PET-MAD-S 1.6 (machine-learned potential) gives Be2Zn2S3Se [P3m1, #156] an atomic volume of 17.7 A^3/atom.

r2SCAN+rVV10 predicts that AuCl3 [P21/c] has an atomic volume of 25.5 A^3/atom. Measurements on it find a volume of 26.81 Å³/atom (diffraction).

DFT-PBEsol predicts that Cd2SnGeP4 [C2, #5] has an atomic volume of 23.6 A^3/atom.

DFT (r2SCAN) gives CaLaPd2As2 [P-3m1, #164] an atomic volume of 21.9 A^3/atom.

GFN1-xTB (tight binding) predicts that W4PtGaS8 [F-43m] has an atomic volume of 19.5 A^3/atom.

DFT (r2SCAN) predicts that Sn3C4Si3 [Imm2, #44] has an atomic volume of 16.0 A^3/atom.

DFT-PBEsol predicts that Cu3SbS4 [P-43m, #215] (-3% biaxial strain parallel to (110)) has an atomic volume of 18.4 A^3/atom. Measurements on unstrained Cu3SbS4 (I-42m) find a volume of 19.49 Å³/atom (diffraction).

SevenNet-l3i5 (machine-learned potential) predicts that CaVIrGe2 [I-4m2, #119] has an atomic volume of 18.5 A^3/atom.